formula	symmetry	method	volume [Å³ per atom]	measured
C1b MgAgAs	-	DFT (r2SCAN)	20.6	volume 20.25 Å³/atom (diffraction)
NiSeS	F4̄3m, No. 216	r2SCAN+rVV10	18.3	-
Cu2Ti3Nb2O12	C2	hybrid DFT (HSE06)	13.5	-
Cr₃CN₂	P6̄2m, No. 189	DFT (r2SCAN)	8.0	-
MgAs₂O₄	P4₂/mbc, No. 135	hybrid DFT (HSE06)	14.1	-
Ag2ZnO2	P41212	DFT (r2SCAN)	14.1	-
Ga5Si2As5Se4	C2	r2SCAN+rVV10	23.7	-
ZnSb₂	P2₁/c, No. 14	hybrid DFT (HSE06)	31.4	-
GdLu₃O₆	R3, No. 146	hybrid DFT (HSE06)	14.1	-
ordered In₀.₅Ga₀.₅As₀.₅P₀.₅	Pmm2, No. 25	DFT (r2SCAN)	24.2	-
Zr2N2S	P-3m1	r2SCAN+rVV10	14.5	volume 14.43 Å³/atom (diffraction)
Ag₂In₄Se₇	C2, No. 5	DFT (r2SCAN)	28.6	-
Ag2GeTe3	Cc	DFT (r2SCAN)	31.3	-
NH₄In₄Br₅	Cmm2, No. 35	r2SCAN+rVV10	23.2	-
CsNaSb	C2/m, No. 12	r2SCAN+rVV10	41.0	-
RuWO₄	Cmmm, No. 65	r2SCAN+U	11.0	-